Calculated properties

Q: What does PET-OMat-S (machine-learned potential) give for CaTaIr (P4/nmm)?
A: The Voigt–Reuss–Hill shear modulus is 29.12 GPa, the aggregate Young's modulus Y (VRH) is 78.15 GPa, the C$_{11}$ is 160.8 GPa, the C$_{12}$ is 83.15 GPa, the C$_{13}$ is 55.57 GPa and the C$_{33}$ is 85.98 GPa.

Q: What does DFT (r2SCAN) give for Sr$_3$ZnO$_4$ (Cmmm)?
A: The heat of formation is -2.49 eV per atom.

Task: estimate the SCAN+rVV10 result for MgPt$_2$Ga (I4/mmm).
Answer: DOS within ~0.2 eV of E$_F$ 0.183 states/eV per atom and avg. Fermi velocity v$_F$ 12.11 10⁵ m/s

Task: estimate the HLE16 result for ordered AgI$_{0.25}$Cl$_{0.75}$ (Pm$\bar{3}$m).
Answer: relative permittivity ε$_r$ (electronic contribution, averaged over directions) 3.649, directionally averaged long-wavelength refractive index 1.910 and birefringence (n$_e$ − n$_o$) 0.000

Task: estimate the DFT (r2SCAN) result for ordered Sc$_{0.6}$In$_{0.2}$Al$_{0.2}$N (R3m).
Answer: cell length a 3.157 Å, c-axis length 38.28 Å, volumetric mass density 5.228 g/cm³ and average nearest-neighbor distance 2.206 Å

Task: estimate the DFT-PBEsol result for Mg$_2$PN$_3$ (Cmc2$_1$) ((100)-plane biaxial strain: +1%).
Answer: lowest Γ-point phonon frequency excluding acoustic modes (imaginary reported as negative) 225.9 1/cm, isotropic average of the lattice thermal conductivity tensor at 300 K 24.80 W/m·K and isotropic average of the lattice thermal conductivity tensor at 300 K in the absence of isotopic disorder 25.40 W/m·K

Q: What does DFT (r2SCAN) give for PdNiAs (P$\bar{6}$2m)?
A: The volume per atom is 13.8 Å3/atom.

Task: estimate the optB86b-vdW+U result for Mg$_2$Bi$_2$O$_7$ (C2/m).
Answer: theoretical VBM–CBM gap 0.33 eV

Q: What does GFN1-xTB (tight binding) give for Ge-III?
A: The volume per atom is 22.4 Å3/atom.
As measured, it has a volume of 20.45 Å³/atom (diffraction).

Task: estimate the DFT-PBEsol result for Ta$_2$Nb$_2$AsN$_3$ (Pmm2).
Answer: volume per atom 12.2 Å3/atom

Task: estimate the optPBE-vdW result for ordered SiTe$_{0.5}$S$_{1.5}$ (Cm).
Answer: highest zone-center phonon frequency of the computed cell 556.8 1/cm

Q: What does PBEsol+SOC give for Co$_3$Ni$_5$ (P2/m)?
A: The DOS within ~0.4 eV of E$_F$ is 1.224 states/eV per atom, the largest single-site spin moment (m$_{max}$) is 1.690 μ_B and the magnitude of the largest atomic orbital magnetic moment is 0.079 μ_B.

Q: What does HSE06+D3(BJ) give for IrSnSe4 (C2/m) (+1.6% biaxial strain in the (100) plane)?
A: The DOS within ~0.2 eV of E$_F$ is 0.390 states/eV per atom, the E$_{strain}$ is 5.978 meV atom⁻¹ and the mean in-plane stress (negative in compression) is 2.708 GPa.

Q: What does DFT (r2SCAN) give for CsAlSeS (Ama2)?
A: The heat of formation is -1.47 eV per atom.

Q: What does DFT-PBEsol give for Sn2Ge4SiC (Fmm2)?
A: The lowest Γ-point phonon frequency excluding acoustic modes (imaginary reported as negative) is 69.24 1/cm.

Task: estimate the SevenNet-l3i5 (machine-learned potential) result for Ta$_4$C$_2$PS (P$\bar{6}$m2).
Answer: heat of formation -0.76 eV per atom